Simulation summary

Compound, Space group, Case, Method, Remark, Result, experimental value
ordered In₀.₂₅Ga₀.₇₅Te₀.₅S₀.₅, P3m1, applied [11̄00]–[112̄0] shear of +2.25%, HSE12s, -, theoretical minimum direct band gap 0.545 eV, -
I6 Mg1 Pb2, C2/m, uniaxially strained by -3% along [010], HSE06+D3(BJ), -, cell volume per atom 37.5 Å^3/atom, -
Mg1 O1, R3m, lattice fixed to that of ZnO, PBEsol+D3(BJ), -, theoretical energy gap 3.68 eV, "unstrained Mg1 O1 (Fm-3m): band gap = 7.67 eV (ground-state structure, not zinc-blende)"
zircon-type ScVO4, I41/amd, -, r²SCAN, -, C44 32.90 GPa; highest phonon frequency at q = 0 for the cell used in the calculation 938.1 cm^-1; Poisson's ratio (Voigt–Reuss–Hill average) 0.357; longitudinal wave velocity of the polycrystalline aggregate 7.893 km s⁻¹; transverse sound velocity v_t of the polycrystalline aggregate 3.724 km s⁻¹; Θ_D (elastic) 547.9 K, -
Cs1 H1 Na1 P1, P3m1, -, HSE06, -, electron effective mass m* 0.32 m₀, -
ordered Sr₀.₅Ca₀.₅SO₄, P3̄m1, -, HSE06, without LO-TO splitting, highest Γ-point phonon frequency 1231 cm^-1, -
defect stannite ZnIn₂Se₄, I4̄2m, -, N12, -, cell volume per atom 27.2 Å^3/atom, ZnIn2Se4 (I-4): volume = 26.60 Å³/atom (diffraction)
Hf1 S2 Se4 W2, P3m1, -, r²SCAN, doubtful: it includes the strain energy of another functional's geometry, ΔH_f -0.76 eV/atom, -
C1 Hf1 Ru1 W1, P6̄m2, -, LDA, -, cell volume per atom 13.3 Å^3/atom, -
Cu1 Ta1 Zn2, P4mm, -, PBEsol, without LO-TO splitting, highest Γ-point phonon frequency 218 cm^-1, -
K1 Nb1 O6 Y2, C2/m, lattice fixed to that of KLa₂NbO₆, HSE06, without LO-TO splitting, highest Γ-point phonon frequency 784 cm^-1, -
C6 Cs2 N6 Os1 Zn1, Fm3̄m, -, DD-r²SCANH, -, threshold energy for strong absorption (10 per micrometer) 7.170 eV; reflectance R at λ = 589 nm 7.150 %; real part of the complex refractive index at 589 nm 1.730; extinction coefficient κ (λ = 589 nm) 0.000; real part of the complex refractive index at 193 nm 2.144; extinction coefficient κ (λ = 193 nm) 0.000, -